Simulation summary

| Crystal | Space group | Case | Functional | Remark | Result | lab value |
|---|---|---|---|---|---|---|
| Fe3Co3Si2 | R3m | - | DFT-LDA | doubtful | density of states N(E) averaged over approximately EF ± 0.2 eV 0.366 states/eV per atom; near-EF spin polarization 16.55 % | - |
| TiSi | Cmmm | +2.25% biaxial strain in the (001) plane | DFT (PBE) | - | density of states N(E) averaged over approximately EF ± 0.2 eV 0.600 states/eV per atom; strain energy Es 8.924 meV per atom; mean in-plane stress σ∥ (positive = tensile) 4.093 GPa | - |
| Co4N | Pm-3m | +2.4% uniaxial strain along [111] | DFT (r2SCAN) | - | density of states N(E) averaged over approximately EF ± 0.2 eV 0.850 states/eV per atom; near-EF spin polarization -76.17 %; maximum local spin moment 2.080 μ_B | Co4N (Pm-3m): ordered moment = 1.48 μB (film, for Co, 300 K, XMCD) |
| antiperovskite Cr3GaN | - | - | DFT-LDA | - | density of states N(E) averaged over approximately EF ± 0.2 eV 0.954 states/eV per atom; Voigt–Reuss–Hill shear modulus 132.1 GPa; aggregate Young's modulus Y (VRH) 343.2 GPa; single-crystal elastic constant C11 561.9 GPa; single-crystal elastic constant C12 146.6 GPa; single-crystal elastic constant C44 96.74 GPa | - |
| SnZnTiTe4 | #160 | - | vdW-DF-C09 | - | density of states N(E) averaged over approximately EF ± 0.2 eV 0.397 states/eV per atom; near-EF spin polarization 45.20 %; maximum local spin moment 0.214 μ_B | - |
| CdSiP2 | P3m1 | - | DFT (r2SCAN) | - | density of states N(E) averaged over approximately EF ± 0.2 eV 0.303 states/eV per atom; average Fermi velocity 3.676 10⁵ m/s | - |
| NbSe2 | - | two-dimensional (2D) nanosheet, strained +1.5% along both in-plane axes | WC | - | density of states N(E) averaged over approximately EF ± 0.2 eV 0.880 states/eV per atom | - |
| Sn7C | #215 | - | DFT (PBE) | - | density of states N(E) averaged over approximately EF ± 0.2 eV 0.373 states/eV per atom | - |
| Fe4CoO5 | I4/mmm | - | AM05 | - | density of states N(E) averaged over approximately EF ± 0.2 eV 0.714 states/eV per atom; near-EF spin polarization -93.24 %; maximum local spin moment 3.687 μ_B | - |
| Ti2PdCu | #25 | - | DFT-LDA | - | density of states N(E) averaged over approximately EF ± 0.2 eV 1.061 states/eV per atom; average Fermi velocity 2.504 10⁵ m/s | - |
| La4Bi2O3 | #187 | - | DFT (PBE) | doubtful | density of states N(E) averaged over approximately EF ± 0.2 eV 0.118 states/eV per atom | - |
| Cd3SeTe2 | #164 | - | DFT (PBE) | - | density of states N(E) averaged over approximately EF ± 0.2 eV 0.332 states/eV per atom | - |
| ordered Ge0.5Sn0.5C | #160 | uniaxial strain ∥ [0001]: +2.4% | DFT (PBE) | - | density of states N(E) averaged over approximately EF ± 0.2 eV 0.106 states/eV per atom; strain energy Es 7.165 meV per atom; stress along the uniaxial loading direction (positive for tension) 6.120 GPa | - |
| TaWAs2 | #25 | (100) in-plane biaxial strain of -2.4% | DFT (r2SCAN) | - | density of states N(E) averaged over approximately EF ± 0.2 eV 0.366 states/eV per atom; average Fermi velocity 4.396 10⁵ m/s; strain energy Es 24.49 meV per atom; mean in-plane stress σ∥ (positive = tensile) -9.852 GPa | - |
| CoNiIn | P3m1 | +3% biaxial strain in the (0001) plane | DFT (PBEsol) | - | density of states N(E) averaged over approximately EF ± 0.2 eV 1.115 states/eV per atom; near-EF spin polarization -51.20 %; maximum local spin moment 1.078 μ_B; strain energy Es 22.83 meV per atom; mean in-plane stress σ∥ (positive = tensile) 8.857 GPa | - |
| HFeO2 | #31 | (001) in-plane biaxial strain of +1.6% | DFT (PBEsol) | - | density of states N(E) averaged over approximately EF ± 0.2 eV 0.486 states/eV per atom; near-EF spin polarization -99.42 %; maximum local spin moment 0.912 μ_B; strain energy Es 3.970 meV per atom; mean in-plane stress σ∥ (positive = tensile) 5.942 GPa | unstrained HFeO2 (α (goethite), Pnma): ordered moment = 4 μB (for Fe) |
| Fe2Co3Pt | #65 | uniaxial strain ∥ [001]: -3% | DFT (PBEsol) | - | density of states N(E) averaged over approximately EF ± 0.2 eV 0.853 states/eV per atom; near-EF spin polarization -63.20 %; maximum local spin moment 2.753 μ_B; strain energy Es 6.423 meV per atom; stress along the uniaxial loading direction (positive for tension) -5.718 GPa | - |
| ordered Zr0.25Hf0.75Si | #6 | (001) in-plane biaxial strain of +2.4% | DFT (PBE) | - | density of states N(E) averaged over approximately EF ± 0.2 eV 0.243 states/eV per atom; strain energy Es 16.20 meV per atom; mean in-plane stress σ∥ (positive = tensile) 6.043 GPa | - |
| LaCoO3 | #74 | spin polarization neglected | DFT (PBEsol) | doubtful | density of states N(E) averaged over approximately EF ± 0.2 eV 0.408 states/eV per atom | - |
| Ni2NCl | #115 | - | DFT (PBEsol) | doubtful | density of states N(E) averaged over approximately EF ± 0.2 eV 0.498 states/eV per atom | - |
| PtCu6 | #166 | - | WC | - | density of states N(E) averaged over approximately EF ± 0.2 eV 0.333 states/eV per atom | - |
| Sc4ZnPb | #187 | - | DFT (PBEsol) | - | density of states N(E) averaged over approximately EF ± 0.2 eV 1.384 states/eV per atom | - |
| TaHf5 | #189 | in the ScHf5 lattice | DFT (PBE) | - | density of states N(E) averaged over approximately EF ± 0.2 eV 1.160 states/eV per atom | - |
| InGaSbBi | #160 | (10-10) in-plane biaxial strain of -1.5% | DFT (PBEsol) | - | density of states N(E) averaged over approximately EF ± 0.2 eV 0.089 states/eV per atom; strain energy Es 3.464 meV per atom; mean in-plane stress σ∥ (positive = tensile) -1.107 GPa | - |